Calculated properties

[PBE+D3(BJ)] 3R-WS2: average volume per atom = 17 Å³/atom; vs lab value: volume = 17.74 Å³/atom (diffraction)
[rev-vdW-DF2] cooperite (PtS): calculated bandgap energy = 0.4 eV; vs lab value: optical gap = 0.8 eV (tetragonal, B17, polycrystal)
[MACE-MPA-0 (machine-learned potential)] RuNiSi4 (ruthenium nickel silicide) in #123, (101) surface plane, 9.5 Å slab: E_surf = 1.2 J/m²
[DFT-PBE] cubic perovskite SrFeO3 in Pm-3m, La substituting for Sr, 14.3% La: DOS near EF (about ±0.4 eV) = 0.275 states/eV per atom, near-EF spin polarization = -36.13 %, net μ_spin per cell = 23.83 μ_B, largest local magnetic moment (spin contribution) = 2.830 μ_B
[DFT-PBE] HfGeZrTiO8 in #3: bulk modulus B0 = 175 GPa
[DFT-PBEsol] TiMoN2 (titanium molybdenum nitride) in #164: Debye temperature from elastic constants = 859.0 K
[DFT-PBEsol] PdNi in R-3m: total magnetic moment per atom = 0.5 μ_B/atom
[DFT-PBE] MnP-type WP in #62: average volume per atom = 15 Å³/atom; vs lab value: volume = 14.39 Å³/atom (diffraction)
[MACE-MPA-0+D3(BJ) (machine-learned potential)] laitakarite (Bi4Se3), neutral vacancy on the bismuth sublattice (V_Bi) (next to 3 Bi and 3 Se), Se-rich limit, 28-atom supercell: E_f = 0.7 eV
[DFT-PBEsol] GeC(11-20) surface in #166, 16.3 Å slab: vacuum work function = 4.5 eV
[DFT-r2SCAN] Co-Ni-Pt-Cu compound Co4NiPt2Cu5 in #25 (remark: doubtful: it includes the strain energy of another functional's geometry): energy of mixing ΔE_mix (reference states: Co4Ni3Cu5 and Co4Pt3Cu5, both in space group Pmm2) = -11.10 meV per atom
[DFT-r2SCAN] spinel CdAl2O4 in Fd-3m, neutral Al-on-Cd antisite, 28-atom cell, from the pure elements (remark: doubtful: it includes the strain energy of another functional's geometry): E_f = -1.8 eV